Calculated properties

Ge$_{2}$Pb$_{5}$C in Pmm2
functional: DFT (LDA)
density of states N(E) averaged over approximately E$_{F}$ ± 0.2 eV: 0.359 states/eV per atom

Ti2Sn in P63/mmc, +1.5% biaxial strain in the (0001) plane
functional: DFT-r2SCAN
calculated bandgap energy: 0.00 eV

Pd-Zn compound Pd$_{5}$Zn in P$\bar{6}$2m
functional: rSCAN
density of states N(E) averaged over approximately E$_{F}$ ± 0.2 eV: 1.338 states/eV per atom

Ba-Pt-In-Sn compound BaPtInSn$_{2}$ in Imm2, (001) biaxial strain, ε = -1.6%
functional: DFT-r2SCAN
lowest zone-center optical phonon frequency (negative if imaginary): 50.97 cm-1

Zr$_{2}$SiSb$_{3}$ in P$\bar{4}$m2
functional: MS2
formation energy per atom: -0.64 eV/atom

Ba-Sr-Sn compound BaSr$_{7}$Sn$_{16}$ in Pm
functional: PET-OMat-S (machine-learned potential)
G$_{Hill}$: 8.86 GPa
polycrystalline Young's modulus (Hill): 23.51 GPa
Poisson's ratio from the Hill-averaged bulk and shear moduli: 0.326
isotropic aggregate V$_{P}$: 2.530 km/s
v$_{t}$ (polycrystal): 1.285 km/s
Debye temperature from elastic wave velocities: 132.1 K

niobium molybdenum germanide (NbMoGe$_{4}$) in C2/m
functional: DFT-r2SCAN
remark: without LO-TO splitting
ω$_{max}$(Γ): 249 cm-1

hexagonal potassium arsenide
functional: PET-OMat-S (machine-learned potential)
cell volume per atom: 38.7 Å³/atom
experimental value: volume = 36.99 Å³/atom (diffraction)

cesium silver chloride (Cs$_{5}$AgCl$_{4}$) in I4/mmm
functional: DFT-PBEsol
hole conductivity effective mass (directional harmonic mean): 0.466 m_0
G$_{Hill}$: 5.73 GPa
polycrystalline Young's modulus (Hill): 14.89 GPa
c$_{11}$: 19.52 GPa
c$_{12}$: 13.44 GPa

Pb$_{2}$SeTe in R$\bar{3}$m, (0001) biaxial strain, ε = +1.5%
functional: DFT-r2SCAN
lattice strain Δd/d$_{0}$ of the (0001) planes: -1.552 %

delafossite copper indium oxide in R$\bar{3}$m, under uniaxial strain of -1.5% in the [11$\bar{2}$0] direction
functional: HISS
calculated bandgap energy: 2.68 eV

Nb$_{3}$TiC$_{2}$N$_{2}$ in Pmm2, fixed Nb$_{3}$VC$_{2}$N$_{2}$ cell
functional: DFT-PBEsol
ρ(300 K): 27.8 μΩ-cm

Au-Sn compound Au$_{2}$Sn in I4/mmm
functional: mBEEF
cell volume per atom: 19.4 Å³/atom

hafnium zirconium tantalum nitride (HfZr$_{3}$Ta$_{4}$N$_{4}$) in I4mm
functional: DFT-r2SCAN
formation energy per atom: -1.26 eV/atom

MgLiCuSnS$_{4}$ in I$\bar{4}$, (001) biaxial strain, ε = +1%
functional: SevenNet-l3i5 (machine-learned potential)
energy relative to the unstrained structure: 0.746 meV atom⁻¹
half-trace of the in-plane stress tensor (compression negative): 0.542 GPa

titanium nitride (Ti$_{3}$N$_{2}$) in R3m
functional: DFT-PBEsol
remark: without LO-TO splitting
ω$_{max}$(Γ): 591 cm-1